DFT results

thortveitite-type Cu2As2O7, -0.8% uniaxial strain along [001]
functional: DFT-LDA
remark: doubtful: the run may have ended in a false, metastable or unconverged electronic or spin state
mean density of states in a window of roughly ±0.4 eV centred on EF: 0.395 states/eV per atom
largest on-site spin moment: 0.002 μ_B

alpha-NiMoO4 (C2/m)
functional: GGA-PBEsol
remark: doubtful
hole eff. mass (directional harmonic avg.): 3.462 mₑ

MgHfF6 (P-31c)
functional: SevenNet-0 (machine-learned potential)
C44: 44.81 GPa
isotropic Poisson ratio (VRH): 0.112
longitudinal sound velocity vl (polycrystalline): 4.097 km s⁻¹
aggregate shear-wave velocity VS: 2.708 km s⁻¹
θD^el: 362.4 K

CoPtBr6 (C2/m), spins alternating (110) planes
functional: r²SCAN+rVV10
mean atomic volume: 28.0 Å³/atom

Mo2S3 (P21/m), +1.5% uniaxial strain along [010]
functional: GGA-PBEsol
mean atomic volume: 16.1 Å³/atom
experiment: unstrained Mo2S3 (P21/m): volume = 16.48 Å³/atom (diffraction)

Se3S (C2), C2 order with 0% unlike pairs
functional: rev-vdW-DF2
ΔEf: 0.03 eV/atom

Hf2VPb (P4/mmm)
functional: r²SCAN
mean density of states in a window of roughly ±0.2 eV centred on EF: 0.719 states/eV per atom
average electron speed at the Fermi level: 3.475 10⁵ m/s

Cu4Zr2Te5S (Cm), +3% biaxial strain in the (001) plane
functional: HSE
calculated min. direct gap: 1.102 eV
energy difference ΔE with respect to the unstrained lattice: 11.58 meV per atom
average in-plane normal stress (+ tensile, − compressive): 2.550 GPa

NiPd5Si3 (I-4m2), -1.5% uniaxial strain along [100], other dimensions held
functional: GGA-PBEsol
mean density of states in a window of roughly ±0.2 eV centred on EF: 0.479 states/eV per atom
energy difference ΔE with respect to the unstrained lattice: 2.859 meV per atom
uniaxial stress (tension positive): -4.014 GPa

Ba2Pt2Au2BiAsP2 (P4mm)
functional: MACE-MPA-0 (machine-learned potential)
modulus of rigidity (Hill average): 28.37 GPa
aggregate Young's modulus Y (VRH): 75.82 GPa
isotropic Poisson ratio (VRH): 0.336
longitudinal sound velocity vl (polycrystalline): 3.352 km s⁻¹
aggregate shear-wave velocity VS: 1.665 km s⁻¹
θD^el: 196.2 K

NaSrLaBr6 (P3)
functional: vdW-DF2
remark: doubtful: it includes the strain energy of another functional's geometry
ΔEf: -2.29 eV/atom

Mg4TiAg5 (P4/mmm)
functional: GGA-PBEsol
mean density of states in a window of roughly ±0.2 eV centred on EF: 0.448 states/eV per atom
spin polarisation in the vicinity of the Fermi level: 9.83 %
largest on-site spin moment: 0.717 μ_B

MgCdY6In4 (P4/mmm)
functional: GGA-PBEsol
lowest optical phonon frequency at Γ (imaginary shown as negative): 41.60 cm⁻¹

MgHg3Se3Te (Amm2)
functional: HSE
ΔEf: -0.55 eV/atom

ScFeNiGe2 (I-4m2)
functional: SevenNet-0 (machine-learned potential)
modulus of rigidity (Hill average): 25.13 GPa
aggregate Young's modulus Y (VRH): 70.71 GPa
C11: 161.8 GPa
C12: 98.58 GPa
C13: 116.1 GPa
C33: 154.6 GPa

Ta4AuC2As (P-6m2)
functional: optB86b-vdW
mean density of states in a window of roughly ±0.2 eV centred on EF: 0.363 states/eV per atom